Simulation summary

According to DFT-LDA, C3Br3N3 (C2/c) (on the lattice of C3Cl3N3) has a mean electron mass of 1.53 m_e. At the BEEF-vdW level, Ag₂CuPO₄ (No. 1) shows a volume of 13.8 Å³/atom. According to DFT (r2SCAN), Cr₄Zn₂CAs (No. 164) (remark: doubtful) has an energy of formation of 0.16 eV/atom. According to hybrid DFT (HSE06), TiZr2Cu (P4mm) has a density of states within about 0.2 eV of the Fermi level of 0.418 states/eV per atom and a mean Fermi velocity of 3.387 10⁵ m/s. According to DFT (PBEsol), LaMn₇O₁₂ (lanthanum manganese oxide) (No. 204) (at 2 gigapascals) has a density of states within about 0.4 eV of the Fermi level of 0.470 states/eV per atom, a spin polarisation near the Fermi level of -25.87 % and a largest spin moment on one atom of 3.750 μB. Experiment gives LaMn7O12 (C2/m) an ordered moment of 3.86 μB (for Mn, the largest, on the A-site manganese, at 1.5 K, by neutron diffraction, on a powder). At the DFT (r2SCAN) level, FeAg₃F₇ (iron silver fluoride) (No. 65) shows a lattice constant a of 7.425 Å, a lattice constant b of 10.64 Å, a lattice constant c of 3.902 Å, a density of 5.520 g/cm³, a mean distance to the nearest neighbour of 2.068 Å and a shortest distance from Fe to its first shell of neighbours of 1.920 Å. At the PET-MAD-S 1.6 (machine-learned potential) level, Cs₃H₂F (No. 164) shows a volume of 30.1 Å³/atom. According to DFT (PBEsol), tetragonal YNbO₄ (biaxially strained by +1% in the (001) plane) has a mean electron mass of 2.06 m_e. At the DFT (r2SCAN) level, CsMg₂Cd₂As₃ (cesium magnesium cadmium arsenide) (No. 115) shows an elastic Debye temperature of 216.7 K. At the hybrid DFT (HSE06) level, HfV₂WO₁₀ (hafnium vanadium tungsten oxide) (No. 75) (at 7.5 gigapascals) shows a computed smallest direct gap of 2.551 eV and a median energy of the optical transitions of 7.771 eV. At the DFT (r2SCAN) level, HfTiSiGe (P21/m) (+0.8% biaxial strain in the (001) plane) shows a density of states within about 0.2 eV of the Fermi level of 0.367 states/eV per atom, an energy relative to the unstrained cell of 1.647 meV/atom and a mean in-plane stress, positive in tension of 2.033 GPa. At the DFT (r2SCAN) level, the Ti-Mo-Co-Pt compound TiMoCo₃Pt₃ (No. 115) (biaxially strained by -1.5% in the (001) plane) shows a net moment of 0.48 μB/atom. According to hybrid DFT (HSE06), NiSiP2 (P-4m2) (+0.5% biaxial strain in the (001) plane) has a computed band gap of 0.00 eV. According to TASK, GeHfO₃ (No. 221) (at 3 gigapascals) (remark: doubtful) has a hole mass (harmonic mean over directions) of 1.567 m_e. According to DFT-LDA, C₁₂H₁₂Br₂Cl₂AuN₂ (No. 2) has a density of states within about 0.4 eV of the Fermi level of 0.091 states/eV per atom. At the MGGAC level, Li₃LuAs₂ (lithium lutetium arsenide) (No. 164) shows a mean electron mass of 0.35 m_e. According to hybrid DFT (HSE06), NbSn₂S₃Se₃ (No. 146) has a computed band gap of 0.00 eV. At the DFT (r2SCAN) level, ScNb2O6 (P21/c) shows an energy of formation of -3.18 eV/atom. At the DFT (r2SCAN) level, MgAuSb (magnesium gold antimonide) (No. 216) (biaxially strained by -1% in the (001) plane) shows a lowest optical phonon at the zone centre (negative if imaginary) of 121.5 cm⁻¹. At the PBEsol+SOC level, hexagonal FeGe shows a net moment of 0.69 μB/atom. Experimentally, FeGe (cubic B20, P213) has a saturation moment per atom of 0.5 μB. According to DFT (PBEsol), Ru2CoPt4Cu (P4/mmm) has an energy of formation of 0.08 eV/atom. According to TASK, Ag₂TcFCl₅ (No. 107) (same cell size and shape as K₂TcFCl₅) has a density of states within about 0.2 eV of the Fermi level of 1.006 states/eV per atom. According to DFT (r2SCAN), the W-Pt compound W₃Pt (No. 223) (same cell size and shape as Cr₃Pt) has a density of states within about 0.2 eV of the Fermi level of 0.604 states/eV per atom. At the hybrid DFT (HSE06) level, BaEuCu₂Se₂F₂ (No. 99) (biaxially strained by +1% in the (001) plane) shows a net moment of 0.88 μB/atom.